| formula | symmetry | system | method | remark | result | experiment |
|---|---|---|---|---|---|---|
| TiV3 | Fm-3m | NM calculation | DFT (r2SCAN) | - | formation energy 0.09 eV per atom | - |
| Ti3Pd2 | I4/mmm | - | DFT (r2SCAN) | - | K0 151 GPa | - |
| cryolite-type sodium aluminum hexahydride | - | - | r²SCAN+rVV10 | - | net spin moment 0.00 μB per atom | - |
| Fe4Ti2O9 | P1 | - | r²SCAN+U | - | formation energy -2.29 eV per atom | - |
| Ti6Fe5Rh | Cmmm | - | DFT (r2SCAN) | - | volume per atom 13.4 Å3/atom | - |
| KPN2 | I-42d | - | DFT (r2SCAN) | - | volume per atom 12.4 Å3/atom | - |
| Magnéli phase V7O13 | - | - | hybrid DFT (HSE06) | - | volume per atom 10.1 Å3/atom | volume 9.93 Å³/atom (diffraction) |
| cubic zinc hexafluorozirconate | - | - | DFT (r2SCAN) | - | volume per atom 16.3 Å3/atom | - |
| marcasite-type ruthenium diphosphide | - | - | hybrid DFT (HSE06) | - | volume per atom 14.3 Å3/atom | volume 14.42 Å³/atom (diffraction) |
| Fe8Ir | I4/mmm | - | DFT (r2SCAN) | - | maximum on-site magnetic moment 2.88 μ_B; net magnetization 2.39 T; magnitude of the spin polarisation P at the Fermi energy 53 %; energy change from FM to the most stable non-FM ordering 262.4 meV per magnetic atom | - |
| Ta11Al4 | P2/m | - | DFT (r2SCAN) | - | K0 185 GPa | - |
| BeCdGe2As4 | I-4 | - | DFT (r2SCAN) | - | formation energy -0.16 eV per atom | - |
| Mo5Ge3 | I4/mcm | - | DFT (r2SCAN) | - | first-stage gravimetric S uptake capacity 32.2 % | - |
| In2AlP3 | I-4m2 | - | DFT (r2SCAN) | - | shear elastic modulus 39 GPa; Young's modulus 100 GPa | - |
| MgZnSi | P63/mmc | - | DFT (r2SCAN) | - | density ρ 3.66 g/cc; E_hull (compound itself excluded from the hull) 123 meV atom⁻¹; crystal binding energy relative to isolated atoms 2.63 eV per atom; DOS at EF 0.12 per eV per atom | - |
| Hf3Ni4As4 | Immm | - | DFT (r2SCAN) | - | density ρ 10.84 g/cc; E_hull (compound itself excluded from the hull) 73 meV atom⁻¹; crystal binding energy relative to isolated atoms 5.19 eV per atom; DOS at EF 0.40 per eV per atom | - |
| Rb2CoPd2S4 | Fmmm | - | hybrid DFT (HSE06) | the magnetic order is undecided | maximum on-site magnetic moment 1.07 μ_B; net magnetization 0.00 T; energy change from FM to the most stable non-FM ordering -1 meV per magnetic atom | - |
| LaTh2Si6 | I41/amd | - | DFT (r2SCAN) | - | volume per atom 20.9 Å3/atom | - |
| LiMnIrH6(110) surface | F-43m | - | DFT (r2SCAN) | - | specific surface energy 0.49 J/m2 | - |
| Heusler LiNi2Ge(331) surface | - | NM calculation | DFT (r2SCAN) | - | specific surface energy 1.26 J/m2 | - |
| ZnVAs2S6 | C2 | start: r²SCAN | DFT (r²SCAN) | - | energy gap Eg of the r²SCAN calculation used as input to G₀W₀ 0.74 eV | - |
| InAl3Sb4 | P-43m | - | G0W0 with spin-orbit coupling | - | calculated energy band gap 1.46 eV | - |
| NaPt6Ge4 | P-6m2 | - | DFT (r2SCAN) | - | shear elastic modulus 38 GPa; Young's modulus 107 GPa | - |
| Ba2LuBiO6 | R-3 | - | hybrid DFT (HSE06) | - | calculated energy band gap 3.38 eV | - |